DFT results

Mg2SSe in I-42d; GW (G0W0 from r2SCAN); calculated band gap 4.82 eV
Ga$_2$NiRh$_3$ in Cmmm, #65; optPBE-vdW; calculated band gap 0.00 eV
GaNiCaSr in R3m, #160; PBEsol+DMFT; calculated band gap 0.00 eV
AlAg$_3$La in Cm, #8; DFT (PBEsol); calculated band gap 0.00 eV
rocksalt NbC in Fm-3m, #225, under uniaxial strain of +2.25% in the [111] direction, other dimensions fixed; hybrid DFT (HSE06); calculated band gap 0.00 eV [experimental value: unstrained NbC (Fm-3m): band gap = 0 eV (a metal, no gap)]
LiNa$_3$H$_4$S$_4$ in P1, #1, keeping the Na$_3$LiH$_4$Se$_4$ lattice; DFT (r2SCAN); calculated band gap 3.63 eV
Ag$_3$As$_{11}$ in Cm, #8; hybrid DFT (HSE06); calculated band gap 0.85 eV
β-PbO in Pbcm, #57; DD-RSH-CAM; calculated band gap 3.38 eV [experimental value: band gap = 2.8 eV (massicot (β), approximate value)]
TaKO$_3$ in Pm-3m, #221; hybrid DFT (HSE06); calculated band gap 3.52 eV [experimental value: band gap = 3.6 eV (powder, diffuse reflectance absorption spectroscopy)]
AgBO2 in C2/m; hybrid DFT (HSE06); calculated band gap 3.28 eV
ZnMgO$_2$ in Cmmm, #65, (001) biaxial strain, ε = -0.75%; DFT (r2SCAN); calculated band gap 2.57 eV [experimental value: ZnMgO2 (alloy, P63mc): band gap = 4.5 eV (film)]
ZrSn$_2$F$_8$ in C2/m, #12, (001) biaxial strain, ε = -1.2%; hybrid DFT (HSE06); calculated band gap 4.88 eV
Au$_2$Ge$_2$BiSb in Pm, #6, -1% [001] uniaxial strain; DFT (r2SCAN); calculated band gap 0.00 eV
Cd3HgS3Se in Amm2; DFT (PBEsol); calculated band gap 0.34 eV
AlInScN$_3$ in P3m1, #156, (0001) biaxial strain, ε = +2%; QSGW; calculated band gap 3.44 eV
BiLi$_2$SbSe$_4$ in P2/m, #10; HISS+SOC; calculated band gap 1.01 eV
SiBr4 in I-42m; r2SCAN+rVV10; calculated band gap 4.57 eV
InGaS2 in Ima2; DD-r2SCANH; calculated band gap 1.58 eV
BaCaZn2Ge2 in Imm2; HISS; calculated band gap 0.00 eV
Mg2AlNO2 in Cmc21; hybrid DFT (HSE06); calculated band gap 4.32 eV
Al$_2$CuAgS$_4$ in I-42m, #121, keeping the AgCuAl$_2$Se$_4$ lattice; hybrid DFT (HSE06); calculated band gap 2.05 eV
SnNa$_2$MgTe$_4$ in I-4, #82, keeping the MgAg$_2$SnTe$_4$ lattice; hybrid DFT (HSE06); calculated band gap 2.43 eV
TaCo2Al in Fm-3m; M06-SX; calculated band gap 0.00 eV
Al$_2$CaSe$_4$ in Cccm, #66; HISS; calculated band gap 4.38 eV
BaSbAs in Amm2, #38, at 4.5 gigapascals; hybrid DFT (HSE06); calculated band gap 0.00 eV
SnGe$_5$S$_2$Te$_4$ in Cm, #8; DFT (PBEsol); calculated band gap 0.29 eV
B3AlN3As in Pm; DFT (PBEsol); calculated band gap 0.00 eV
SnAuPdZr in F-43m, #216; DFT (PBEsol); calculated band gap 0.00 eV
Nb$_3$TaSe$_2$ in P4mm, #99; HSE12s+SOC; calculated band gap 0.00 eV
LaRu2GeP in I4mm; DFT (LDA); calculated band gap 0.00 eV
SnHgS2 in R-3m; SCAN0; calculated band gap 1.70 eV
Zn$_3$CdS$_3$Te in P3m1, #156; hybrid DFT (HSE06); calculated band gap 1.13 eV